First-principles data

ordered Ba₀.₅Sr₀.₅TiO₃ (space group Imm2), +2.4% isotropic strain within the (010) plane by MACE-MPA-0 (machine-learned potential) -> volume 13.3 Å³/atom
C15 CaPd₂ by revTPSS -> volume 18.6 Å³/atom
Cd₂SnMgO₄ (space group Pmm2), +0.8% isotropic strain within the (001) plane by PET-MAD-S 1.6 (machine-learned potential) -> volume 15.6 Å³/atom
SiS2-type BeCl₂, -2% isotropic strain within the (100) plane by r2SCAN+D3(BJ) -> volume 21.3 Å³/atom; vs observed: unstrained BeCl2 (Ibam): volume 22.58 Å³/atom (diffraction)